Calculated properties

| crystal | space group | case | functional | remark | result | measured |
|---|---|---|---|---|---|---|
| MgYNO | Pmc2_1, No. 26 | - | DFT-LDA | doubtful: it includes the strain energy of another functional's geometry | formation enthalpy -2.37 eV per atom | - |
| Lu2S | P4/nmm, No. 129 | - | GGA-PBEsol | - | frequency of the lowest Γ-point optical mode (negative values denote imaginary frequencies) 62.09 1/cm; ρ_ph(300 K) in the ab plane 50.94 μΩ·cm; ρ_c (phonon-limited, 300 K) 60.06 μΩ·cm; electron-phonon coupling constant λ 0.350; electron mean free path λ (300 K) 4.808 nm | - |
| KCaYF6 | P-6, No. 174 | - | HSE | - | volume 13.4 Å³/atom | - |
| LaBiAl2O6 | R3, No. 146 | +1% (0001) biaxial strain | CAM-B3LYP+SOC | - | calculated E_g 6.79 eV | - |
| Ti7Ir | Pm-3, No. 200 | - | OFR2 | - | volume 16.1 Å³/atom | - |
| CuAg2C3N3S3 | Cm | +2.4% biaxial strain in the (001) plane | BEEF-vdW | - | volume 22.9 Å³/atom | - |
| LaCdSi2 | P-3m1, No. 164 | - | HSE | - | frequency of the lowest Γ-point optical mode (negative values denote imaginary frequencies) 49.34 1/cm | - |
| Co2Fe3 | C2/m, No. 12 | -1.2% (001) biaxial strain | r²SCAN | without LO-TO splitting | highest-frequency Γ mode without LO–TO splitting 315 1/cm | - |
| zinc metasilicate (ZnSiO3) | Amm2, No. 38 | - | GGA-PBEsol | - | volume 13.0 Å³/atom | ZnSiO3 (C2/c): volume 11.05 Å³/atom (diffraction) |
| PtSe | R3m, No. 160 | +1% (0001) biaxial strain | GGA-PBEsol | - | mean density of states in a window of roughly ±0.2 eV centred on E_F 0.468 states/eV per atom; E(ε) − E(0) 2.102 meV atom⁻¹; avg. in-plane stress (+ = tension) 1.744 GPa | - |
| TiMoSi3C5 | P3m1, No. 156 | - | SevenNet-0 (machine-learned potential) | - | formation enthalpy -0.09 eV per atom | - |
| PdAl | Pm-3m | on the lattice of PdCu | sX-LDA | - | mean density of states in a window of roughly ±0.2 eV centred on E_F 0.229 states/eV per atom; mean Fermi speed 14.19 10⁵ m/s | - |
| ordered Ge0.4Sn0.6 | R3m, No. 160 | +3% (0001) biaxial strain | r²SCAN | - | frequency of the lowest Γ-point optical mode (negative values denote imaginary frequencies) 31.15 1/cm | - |
| LaY2LuO6 | P3m1, No. 156 | -0.5% (0001) biaxial strain | r²SCAN | - | unit-cell parameter a 3.691 angstrom; c-axis lattice parameter 11.85 angstrom; density 6.982 g/cm^3; average distance from each atom to its closest neighbor 2.292 angstrom; shortest O nearest-neighbour distance 2.203 angstrom; maximum first-shell bond length around oxygen 3.193 angstrom | - |
| Al2PSb | R3m | -1.2% biaxial strain in the (0001) plane | PET-OMat-S (machine-learned potential) | - | E(ε) − E(0) 2.718 meV atom⁻¹; avg. in-plane stress (+ = tension) -1.461 GPa | - |
| ordered Mg0.25Cd0.5Hg0.25S0.25Se0.75 | Pm, No. 6 | - | GGA-PBEsol | - | volume 26.9 Å³/atom | - |
| Sr2Ga2O5 | C2/m, No. 12 | - | GGA-PBEsol | without LO-TO splitting | highest-frequency Γ mode without LO–TO splitting 638 1/cm | - |
| SnBrI3 | P2_1, No. 4 | pressure: 4 GPa | PET-OMAD-S+D3(BJ) (machine-learned potential) | - | frequency of the lowest Γ-point optical mode (negative values denote imaginary frequencies) 18.38 1/cm | - |
| ordered LaP0.5Sb0.5 | P4/mmm, No. 123 | in the La2AsSb lattice | r²SCAN | - | average distance from each atom to its closest neighbor 3.196 angstrom; P-site bond length averaged over the 6 nearest neighbours 3.196 angstrom | - |
| SrCaSn4Se6 | C2/m | - | optB86b-vdW | - | formation enthalpy -1.02 eV per atom | - |
| alpha-quartz SiO2 | P3221 | +1% biaxial strain in the (0001) plane | GGA-PBEsol | - | volume 13.1 Å³/atom | unstrained SiO2 (P3221): volume 12.55 Å³/atom (diffraction) |
| Cd3BeS3Te | P3m1, No. 156 | - | GGA-PBEsol | - | volume 24.1 Å³/atom | - |
| ordered Mg0.75Zn0.25Te | R-3m, No. 166 | - | r²SCAN | - | frequency of the lowest Γ-point optical mode (negative values denote imaginary frequencies) -25.37 1/cm | - |
| Ti3WZn2 | P4/mmm, No. 123 | - | PET-OMat-S (machine-learned potential) | - | volume 15.9 Å³/atom | - |
| Y3As2Se | C2/m | - | revTPSS | - | mean density of states in a window of roughly ±0.4 eV centred on E_F 0.281 states/eV per atom | - |
| calcium diantimonide (CaSb2) | P2_1/m, No. 11 | - | DFT-LDA | - | formation enthalpy -0.69 eV per atom | - |
| ordered EuCuSi0.5Ge0.5 | P-6m2, No. 187 | in the Ca2Cu2SiGe lattice | mBEEF | doubtful: it relaxed to a cell whose proportions differ from the given one's by over 8% | total magnetic moment per atom 2.25 μB/atom | - |
| ordered Ba0.5Sr0.5ZnIn | P-3m1, No. 164 | - | HSE | - | frequency of the lowest Γ-point optical mode (negative values denote imaginary frequencies) 58.95 1/cm | - |
| ScHfN | P3m1, No. 156 | - | GGA-PBEsol | - | mean density of states in a window of roughly ±0.2 eV centred on E_F 0.689 states/eV per atom; mean Fermi speed 2.711 10⁵ m/s; modulus of rigidity (Hill average) 40.42 GPa; Young's modulus (Voigt–Reuss–Hill average) 110.1 GPa; single-crystal elastic constant C11 290.5 GPa; single-crystal elastic constant C12 49.00 GPa | - |
| Cs2ThCl4Br2 | C2/m, No. 12 | - | r²SCAN | - | formation enthalpy -2.41 eV per atom | - |
| aluminum monoselenide (AlSe) | Pnnm, No. 58 | - | r²SCAN | - | frequency of the lowest Γ-point optical mode (negative values denote imaginary frequencies) 57.72 1/cm; mean high-frequency relative permittivity 6.021; isotropically averaged refractive index n(λ → ∞) 2.454 | - |
| ordered KGa0.5In0.5O2 | P2/m, No. 10 | - | MACE-MPA-0+D3(BJ) (machine-learned potential) | without LO-TO splitting | highest-frequency Γ mode without LO–TO splitting 514 1/cm | - |